{"compound": "BaCuRuAs2", "space_group": "I-4m2", "system": "+1% strain applied along the [001] axis", "method": "DFT-PBE", "volume [Å³ per atom]": 22}
{"compound": "yttria", "space_group": "R-3m", "experiment": "Y2O3 (Ia-3): volume = 14.90 Å³/atom (295 K, diffraction)", "method": "PET-MAD-S 1.6 (machine-learned potential)", "volume [Å³ per atom]": 24}
{"compound": "MoSeTe", "system": "ultrathin sheet", "method": "DFT-PBE", "ionization energy [eV]": 5.0}
{"compound": "Ni2CuSn", "space_group": "F-43m", "system": "at 3 GPa", "experiment": "Ni2CuSn (Fm-3m) at ambient pressure: volume = 13.05 Å³/atom (diffraction)", "method": "r²SCAN+rVV10", "volume [Å³ per atom]": 13}
{"compound": "Ga3AlO6", "space_group": "Cm", "system": "-1.5% biaxial strain in the (010) plane", "method": "DFT-PBEsol", "longest distance from Al to its first shell of neighbours [Å]": 1.792, "strain normal to the (010) plane [%]": 0.924}
{"compound": "ordered Ba0.5Ca0.5CrO3", "space_group": "P4/mmm", "system": "-3% equibiaxial strain in (001)", "method": "PBE+U", "remark": "not the ground state; doubtful", "largest spin moment on one atom [μB]": 2.080}
{"compound": "ordered Al0.5InGa0.5O3", "space_group": "R3", "system": "-1.5% equibiaxial strain in (0001)", "method": "DFT-PBE", "energy relative to the unstrained cell [meV/atom]": 6.123, "mean in-plane stress, positive in tension [GPa]": -5.901}
{"compound": "FeIrMn2", "space_group": "Fm-3m", "system": "+1% strain applied along the [001] axis", "method": "DFT (LDA)", "magnetic moment [μB per atom]": 1.7}
{"compound": "FePtPdNi", "space_group": "Pmmm", "system": "-3.6% equibiaxial strain in (010)", "method": "EAM (force field)", "energy relative to the unstrained cell [meV/atom]": 21.65, "mean in-plane stress, positive in tension [GPa]": -7.999}
{"compound": "ZrReS3Te", "space_group": "P3m1", "system": "+2.4% (0001) biaxial strain, out-of-plane dimension fixed", "method": "optB88-vdW", "density of states within about 0.2 eV of the Fermi level [states/eV per atom]": 0.740}
{"compound": "La3Pb", "space_group": "Pm-3m", "method": "r²SCAN+SOC", "volume [Å³ per atom]": 33}
{"compound": "PdIn3", "space_group": "P63/mmc", "method": "DFT (LDA)", "remark": "doubtful", "density of states within about 0.2 eV of the Fermi level [states/eV per atom]": 0.462}
{"compound": "Na2MoO4", "space_group": "Cmcm", "experiment": "Na2MoO4 (cubic spinel, Fd-3m): highest zone-centre phonon = 888 cm⁻¹ (powder, 300 K, Raman spectroscopy)", "method": "DFT-PBE", "remark": "without LO-TO splitting", "highest zone-center phonon [cm⁻¹]": 891}
{"compound": "Ga7N2P3As2", "space_group": "Cm", "method": "DFT-PBEsol", "density [g/cm³]": 5.045, "mean distance to the nearest neighbour [Å]": 2.190, "lattice constant a [Å]": 12.22, "lattice constant b [Å]": 3.716, "lattice constant c [Å]": 11.04, "β of the conventional cell [°]": 94.99}
{"compound": "KAlSiO4", "space_group": "P31c", "system": "-3% (0001) biaxial strain, out-of-plane dimension fixed", "method": "HSE06@PBE", "theoretical band gap [eV]": 6.6}
{"compound": "ordered W0.5Mo0.5SSe", "space_group": "Cm", "system": "+1.5% equibiaxial strain in (100)", "method": "PBE+D3(BJ)", "hole mass (harmonic mean over directions) [m_e]": 0.687, "energy relative to the unstrained cell [meV/atom]": 6.207, "mean in-plane stress, positive in tension [GPa]": 3.615}